Computed values

Calculations on a sheet of Ge2SSe (+2% biaxial strain in its plane) with PET-OMat-S (machine-learned potential) (remark: doubtful: it relaxed to a cell whose proportions differ from the given one's by over 8%) yield a minimum optical phonon frequency ω_min at the Γ point (imaginary modes negative) of 74.81 cm-1.

In experiments on AlN (P63mc), the shear modulus is 130 GPa (polycrystal, ultrasonic). In experiments on AlN (hexagonal, P63mc), the Young's modulus is 350 GPa (ceramic, approximate). With rev-vdW-DF2, we obtain for AlN (P6̄m2, no. 187) a polycrystalline shear modulus in the Voigt-Reuss-Hill approximation of 49.41 GPa, a Young's modulus (Voigt–Reuss–Hill average) of 128.0 GPa, a c11 of 395.7 GPa, a c12 of 273.9 GPa and a c13 of 32.68 GPa.